Computed values

With HSEsol, we obtain for Tl2Ag7Zn16Al7Te32 (Cmm2) a volume of 29.5 Å³ per atom.
Calculations on MgKP (P4/nmm) with r²SCAN yield a shear modulus of 22 GPa and a Young's modulus of 54 GPa.
With r²SCAN+rVV10, we obtain for the (011) surface of NaLiSn2N2 (Pmn21) (remark: may be polar) a surface energy of 0.83 J/m².
Calculations on NiZnP2S6 (P2/m) with r²SCAN+rVV10 yield a bulk modulus of 38 GPa.
Calculations on Mo2Cr4O9 (P-3c1) with r²SCAN+U yield a formation energy of -2.22 eV per atom.
With a hybrid's calculation of manganese's light (HSE06 ΔSCF on r²SCAN+U's structure, scaled to measurement), we obtain for CaSi2O5 (P-1) an energy of Mn²⁺'s emission of 2.3 eV.
Calculations on α-Fe2O5P with r²SCAN+U yield a formation energy of -2.08 eV per atom.
Calculations on V3O4 (P1) with r²SCAN+U yield a density of 4.85 g/cm³ and an energy above competing phases of 67 meV/atom.